First-principles data

crystal  space group  case  functional  remark  result  observed
Al₂NiTi  #156  (112̄0) surface, 9.8 Å film  HSE06  -  work function 3.62 eV  -
PdCo₃  #139  (100) surface, 7.2 Å film  HSE06  doubtful: it includes the strain energy of another functional's geometry  surface energy 1.45 J/m²  -
epsilon-Al₈Fe₅  -  scandium atom occupying an aluminum lattice site (Sc_Al) (12-fold site), 1 in 16  PBEsol  -  density of states within about 0.4 eV of the Fermi level 0.618 states/eV per atom; spin polarisation near the Fermi level -46.75 %; net spin moment of the cell 14.42 μB; largest spin moment on one atom 1.791 μB  -
Ga₄CuCo₅  #123  -  PBEsol  -  formation energy -0.21 eV per atom  -
Ag₂Te₂S  #2  bismuth atom occupying a tellurium lattice site (Bi_Te) (next to 3 Ag and 1 Te), 1 in 12  r2SCAN  -  substitution energy 0.34 eV  -
L12 FePt3  Pm-3m  Sc substituting for Pt, 16.7% Sc  r2SCAN+rVV10  not the ground state  density of states within about 0.4 eV of the Fermi level 0.600 states/eV per atom; spin polarisation near the Fermi level -35.70 %; net spin moment of the cell 7.484 μB; largest spin moment on one atom 3.243 μB  -
Ga₂LaSr  #11  (010) surface, 10.8 Å film  PBEsol  -  surface energy 0.92 J/m²  -
Ag₂MgI₄  #121  -  PBEsol  -  elastic Debye temperature 109.2 K  -
Au₃AgCa₂Si₂S₈  #3  -  r2SCAN  -  hole mass (harmonic mean over directions) 0.521 m_e; median energy of the optical transitions 6.035 eV  -
Nb₂ScLuO₈  #3  -  SevenNet-0 (machine-learned potential)  -  formation energy -3.10 eV per atom  -
cubic ZrBaO₃  -  zinc atom occupying a zirconium lattice site (Zn_Zr), 1 in 8  mBEEF  doubtful: the moment doesn't fit the electron count, so bands are partly filled on this k-mesh  calculated widest gap near the Fermi level 3.421 eV; calculated gap between filled and empty levels 0.000 eV  undoped ZrBaO3 (Pm-3m): band gap 4.93 eV (powder, diffuse reflectance)
Th3P4-type La₃Se₄  -  bromine atom occupying a selenium lattice site (Br_Se), 1 in 16  optB88-vdW  -  density of states within about 0.4 eV of the Fermi level 0.610 states/eV per atom  -
GaS  #8  -  rVV10  -  volume 22.3 Å³ per atom  GaS (P63/mmc): volume 21.57 Å³/atom (diffraction)
Sc₁₀Sb₅As₃Se₂  #6  -  HSE06  -  formation energy -1.40 eV per atom  -
ZnIr₃V₂  #123  (101) surface, 10.7 Å film  PBEsol  -  density of states within about 0.2 eV of the Fermi level 0.845 states/eV per atom  -
MnPbBr₄  #10  nanosheet, 2 layers  r2SCAN+rVV10  -  cleavage energy 0.20 J/m²  -